How well do first-principles methods describe YbPdCu4 (F-43m)?

Lattice constant a
- calculated, DFT-r2SCAN: 6.989 Å
- measured: 7.04 Å (polycrystal, X-ray powder diffraction)

Band gap
- calculated, DFT-PBEsol: 0.00 eV
- calculated, DFT-HSE06: 0.00 eV
- calculated, r²SCAN+SOC: 0.00 eV
- calculated, DFT-r2SCAN: 0.00 eV
- calculated, LDA (VWN): 0.00 eV
- measured: 0 eV (a metal, no gap)